Li4ZrS3O in Cmc21 (-0.8% uniaxial strain along [100]) was studied in HSE06@PBE, where its computed min. direct gap equals 3.883 eV.
Within PBE0@PBE, trigonal HfSi3O8 in P3m1 is found to have a computed band gap E_g of 6.94 eV.
SnZnS2 in P4/mmm was studied in LDA, where its N(E) within ~0.4 eV of E_F equals 0.313 states/eV per atom.
trigonal YScFe2O6 in P-3m1 was studied in GGA-PBE, where its computed band gap E_g equals 0.00 eV.
Within PET-OMat-S (machine-learned potential), hexagonal HfVN2 in P-6m2 (+1.2% biaxial strain in the (0001) plane) is found to have a lowest zone-centre optic mode frequency (negative when imaginary) of 158.0 cm-1.
Within GGA-PBE, cubic V4Co2B in Fd-3m is found to have a formation energy from the elements of -0.18 eV per atom.
Within MACE-MPA-0+D3(BJ) (machine-learned potential), cubic CoSbS (cobalt antimony sulfide) in P2_13 (-2.4% biaxial strain in the (001) plane, other dimensions held) is found to have a lowest zone-centre optic mode frequency (negative when imaginary) of 122.6 cm-1.
Within GFN1-xTB (tight binding), tetragonal W7Ru in P-4m2 is found to have a lowest zone-centre optic mode frequency (negative when imaginary) of -53.20 cm-1.
An ultrathin sheet of Bi2Sb4Se6Te3 (-2.4% biaxial strain in its plane) was studied in GLLB-SC, where its computed band gap E_g equals 1.77 eV.
orthorhombic MnAlF5 in Cmcm (spins ferromagnetic) was studied in GGA-PBEsol, where its cell length a equals 3.616 Å, its lattice constant b equals 9.919 Å, its length of lattice vector c equals 9.558 Å, its theoretical density equals 3.427 g/cm^3 and its nearest-neighbor distance averaged over all atoms equals 1.840 Å. In experiments on MnAlF5 (Ama2), the density is 3.52 g/cm³ (pycnometry). In experiments on MnAlF5 (Cmcm), a = 3.584, b = 9.854, c = 9.537 Å (diffraction, on the paper's own axes).
tetragonal Mn6AgZnN2 in P4/mmm was studied in SevenNet-0 (machine-learned potential), where its lowest zone-centre optic mode frequency (negative when imaginary) equals 76.75 cm-1.
monoclinic TaNb5Mo6Al4 in C2 (+2.4% biaxial strain in the (001) plane, other dimensions held) was studied in SevenNet-l3i5 (machine-learned potential), where its E_strain equals 24.66 meV per atom and its average of the two in-plane principal stresses (tension taken as positive) equals 9.502 GPa.
Within GGA-PBEsol, orthorhombic Nb2CN in Imm2 (+1.5% biaxial strain in the (001) plane) is found to have a volume of 11.2 A^3/atom.
Within PET-OMat-S (machine-learned potential), trigonal FeIr3Ni2 in P3m1 is found to have a formation energy from the elements of 0.03 eV per atom.
CsCl-type rhodium aluminide was studied in r²SCAN+rVV10 (remark: without LO-TO splitting), where its highest-frequency Γ mode without LO–TO splitting equals 295 cm-1.
Within GGA-PBEsol, cubic CSiO4 in F-43m is found to have a low-frequency dielectric constant of 5.0.
Within PBE+U, rhombohedral Tl2MnI6O18 in R-3 is found to have a formation energy from the elements of -0.98 eV per atom.
Within GFN1-xTB (tight binding), tsumoite (bismuth monotelluride) is found to have an elastic modulus C44 of 58.13 GPa and an isotropic Poisson ratio (VRH) of 0.333.
monoclinic CsSrI3 (cesium strontium iodide) in Cm was studied in HSE06@PBE, where its computed min. direct gap equals 4.885 eV.
Within vdW-DF2, rhombohedral In2GaAlP4 in R3m (-2.4% uniaxial strain along [11-20]) is found to have an effective mass of electrons of 0.10 m_e.
hexagonal SnSiC2 in P6_3mc was studied in GW (G0W0 from PBE), where its computed min. direct gap equals 2.851 eV.
orthorhombic TiTaAl6 in Cmmm (-3% biaxial strain in the (001) plane) was studied in LDA, where its N(E) within ~0.2 eV of E_F equals 0.301 states/eV per atom, its E_strain equals 32.26 meV per atom and its average of the two in-plane principal stresses (tension taken as positive) equals -11.84 GPa.
zinc-blende CuCl in F-43m (+2% uniaxial strain along [001]) was studied in GW (G0W0 from PBE), where its computed min. direct gap equals 1.673 eV. As measured, unstrained CuCl (sphalerite, F-43m) has a band gap of 3.4 eV (4.2 K, direct).
Within r²SCAN+rVV10, TiVCN in R3m is found to have a N(E) within ~0.2 eV of E_F of 0.397 states/eV per atom and an average Fermi velocity of 4.507 10⁵ m/s.
Within r²SCAN, trigonal KRbAl2Ge2O8 in P3 (+3% biaxial strain in the (0001) plane) is found to have an E_strain of 8.814 meV per atom and an average of the two in-plane principal stresses (tension taken as positive) of 3.133 GPa.
Within GGA-PBEsol, monoclinic Zr2TiN3 in P2_1/m (-1% biaxial strain in the (010) plane) is found to have a cell length a of 5.393 Å, a lattice constant b of 3.172 Å, a length of lattice vector c of 7.622 Å, a theoretical density of 6.936 g/cm^3, a nearest-neighbor distance averaged over all atoms of 2.164 Å and a d_min(Ti–first shell) of 2.115 Å.
trigonal SiSn in P3m1 (+2% biaxial strain in the (11-20) plane, other dimensions held) was studied in LAK, where its computed band gap E_g equals 0.00 eV.
monoclinic MoReSe4 in Cm was studied in PBE+D3(BJ), where its volume equals 19.6 A^3/atom.
Within MACE-MPA-0+D3(BJ) (machine-learned potential), tetragonal HfZrO4 (HZO) in I4_1/a is found to have a relative total energy (Pmmn phase taken as zero) of -0.48 meV per atom.
Within GGA-PBE, Al4SbAs3 in P-43m is found to have a computed min. direct gap of 0.751 eV.
L12 PtNi3 in Pm-3m was studied in GGA-PBEsol, where its N(E) within ~0.2 eV of E_F equals 1.628 states/eV per atom, its average Fermi velocity equals 2.562 10⁵ m/s, its spin polarization P close to the Fermi level equals -69.85 % and its largest atomic spin magnetic moment equals 0.779 Bohr magnetons.
Within vdW-DF-C09, rhombohedral Ru5Ir in R32 (-2% uniaxial strain along [11-20]) is found to have a volume of 13.4 A^3/atom.